When ScPd5Ag2 (space group No. 139) is calculated with r2SCAN, the minimum Pd–Pd interatomic distance is 2.78 Å, the NN Sc–Pd separation is 2.78 Å and the NN Pd–Ag separation is 2.83 Å. We ran r2SCAN on La2FeGa10 (space group No. 139) and found that its B0 is 78 GPa. We ran r2SCAN on Zr5C3N2 (space group No. 166) and found that its interband contribution to ε2 at 3 eV is 6.9 and its interband contribution to ε2 at 5 eV is 9.7. When Ba5Ga3Al2Sn (space group No. 187) is calculated with r2SCAN, the reflectivity (450 nm) is 48 %, the reflectivity (550 nm) is 50 %, the reflectivity (633 nm) is 51 % and the reflectivity (650 nm) is 51 %. When Zr6Ni16Ge7 (space group Fm-3m) is calculated with r2SCAN, the interband contribution to ε2 at 3 eV is 14 and the interband contribution to ε2 at 5 eV is 7.2. We ran r2SCAN on Yb2BeSi2O7 (space group P-421m) and found that its oxygen 2p occupation number per atom is 4.8 and its normalized first moment of the occupied O 2p projected density of states about the VBM is -7.74 eV. We ran r2SCAN on BaMg3Ag (space group No. 194) and found that its lightness (L*) is 81, its redness (a*) is 0.00, its colour coordinate b* is 2 and its colour coordinate C* (CIELAB) is 2. We ran r2SCAN on Ba2NiPt3Sb4 (space group No. 115) and found that its reflectivity (450 nm) is 38 %, its reflectivity (550 nm) is 43 %, its reflectivity (633 nm) is 49 % and its reflectivity (650 nm) is 49 %. We ran r2SCAN on NbFePt3 (space group C2/c) and found that its principal EFG component Vzz at the Nb site is 3.05 ×10²¹ V/m², its asymmetry parameter η of the Nb EFG tensor is 0.56, its Nb quadrupolar coupling constant CQ (absolute value) is 23.6 MHz, its highest NQR transition frequency for Nb is 3.83 MHz, its principal EFG component Vzz at the Fe site is -4.61 ×10²¹ V/m² and its asymmetry parameter η of the Fe EFG tensor is 0.48. When MnN2Cl2 (space group C2/m) is calculated with r2SCAN+rVV10, the avg. spin mag. moment per Mn (own + induced) is 5 Bohr magnetons. We ran r2SCAN+U on Ca2VO4 (space group No. 55) and found that its energy above the hull (EAH) is 24 meV/atom and its crystallographic density Dx is 3.89 g/cm3. When KCr(C2O4)2·2H2O (space group No. 12) is calculated with r2SCAN+U, the hole mass along the b-axis is 4.2 m₀, the mh* along [10−1] is 7.0 m₀ and the effective mass of holes at an angle of 24° to [101] is 27 m₀. When ordered LaZn2Ga1.5Al0.5 (space group No. 115) is calculated with r2SCAN, the reflectivity (450 nm) is 55 %, the reflectivity (550 nm) is 57 %, the reflectivity (633 nm) is 56 % and the reflectivity (650 nm) is 56 %. When YAg2Al2 (space group No. 139) is calculated with r2SCAN, the mean Y Bader volume is 17.4 Å^3, the mean Ag Bader volume is 25.5 Å^3 and the mean Al Bader volume is 15.6 Å^3. We ran r2SCAN+U on Ba2CuWO6 (space group No. 5) and found that its V/N is 14.0 Å^3/atom. As measured, Ba2CuWO6 (I4/m) has a volume of 13.37 Å³/atom (diffraction). When Lu3HgN (space group No. 221) is calculated with r2SCAN, the free-carrier plasma frequency is 0.46 eV, the rms band velocity at the Fermi level is 1.55 ×10⁵ m/s and the product of electrical resistivity ρ and carrier mean free path λ is 378 ×10⁻¹⁶ Ω m².